Computed values

With rev-vdW-DF2, we obtain for CuBiNF in R3m, #160 a calculated band gap of 0.0 eV.
With PET-MAD-S 1.6 (machine-learned potential), we obtain for Ba2InTaO6 in P4/mmm a shear modulus (Hill average) of 86.94 GPa, a Young's modulus (Hill average) of 217.3 GPa, an elastic constant C11 of 303.9 GPa, an elastic constant C12 of 91.00 GPa, an elastic constant C13 of 75.05 GPa and an elastic constant C33 of 229.2 GPa.
With rev-vdW-DF2, we obtain for Sc2Ge2Te5 in P-3m1, #164 a volume of 29 Å³/atom.
With PET-MAD-S 1.6+D3(BJ) (machine-learned potential), we obtain for ordered Al0.8Ga0.2N in R3m, #160 a shear modulus (Hill average) of 128.2 GPa, a Young's modulus (Hill average) of 316.0 GPa, an elastic constant C11 of 408.5 GPa, an elastic constant C12 of 109.1 GPa, an elastic constant C13 of 71.90 GPa and an elastic constant C33 of 449.0 GPa.
With PBEsol, we obtain for Li2Sr in Fd-3m (remark: without LO-TO splitting) a highest zone-center phonon frequency of 275 cm-1.
Calculations on the cobalt iridium nickel silicide CoIrNiSi6 in P3m1, #156 with r2SCAN yield a density of 6.522 g/cm³, a mean distance to the nearest neighbour of 2.313 Å, a lattice constant a of 3.848 Å, a lattice constant c of 9.499 Å and a mean distance from the Ir site to its 8 nearest neighbours of 2.432 Å.
With PET-OMat-S (machine-learned potential), we obtain for Li3Co4O4F3 in I4/mmm (+1% biaxial strain in the (001) plane) an energy relative to the unstrained cell of 1.284 meV/atom and a mean in-plane stress, positive in tension of 2.128 GPa.
Calculations on spinel Ni3S4 with PBE yield a density of 4.776 g/cm³, a mean distance to the nearest neighbour of 2.217 Å, a lattice constant a of 9.459 Å and a mean distance from the Ni site to its first shell of neighbours of 2.262 Å. In experiments on it, the density is 4.7 g/cm³ and a = 9.48 Å.
Calculations on rhombohedral Sb in R-3m, #166 with PBEsol yield a lattice constant a of 4.327 Å, a lattice constant c of 11.05 Å, a density of 6.770 g/cm³, a mean distance to the nearest neighbour of 2.931 Å, a shortest distance from Sb to its first shell of neighbours of 2.931 Å and a longest distance from Sb to its first shell of neighbours of 3.296 Å. In experiments on it, a = 4.308, c = 11.274 Å and the density is 6.69 g/cm³ (hexagonal, 293 K).
With WC, we obtain for the scandium gallium aluminum oxide Sc2GaAlO6 in Cm, #8 (at 2.5 GPa) a mean electron effective mass of 0.46 m_e.
Calculations on intermetallic Li2AgSn in Fm-3m, #225 with PBE yield a volume of 17 Å³/atom. Experiment gives Li2AgSn (Fm-3m) a volume of 17.68 Å³/atom (diffraction).
With PBEsol, we obtain for the strontium lanthanum tantalum oxide Sr3LaTa3O12 in R3m, #160 a formation energy of -3.2 eV/atom.
Calculations on Si4Ge3C in P-43m, #215 (+2% uniaxial strain along [111]) with PBE yield a lattice constant a of 5.309 Å, a density of 3.800 g/cm³, a mean distance to the nearest neighbour of 2.170 Å, a shortest distance from Si to its first shell of neighbours of 2.034 Å, a longest distance from Si to its first shell of neighbours of 2.062 Å and a mean transverse strain of -0.315 %.
With PBE+U, we obtain for the copper iron nickel oxide Cu2FeNiO4 in P2/c, #13 a formation energy of -1.2 eV/atom.
With PBEsol, we obtain for the cesium rubidium iodide Cs2RbI3 in I4/mmm, #139 (+3% uniaxial strain along [001]) an energy relative to the unstrained cell of 3.164 meV/atom and a uniaxial stress, positive in tension of 0.593 GPa.
Calculations on the hafnium tungsten carbide HfWC2 in P4/mmm, #123 with PET-OMAD-S (machine-learned potential) yield a formation energy of -0.4 eV/atom.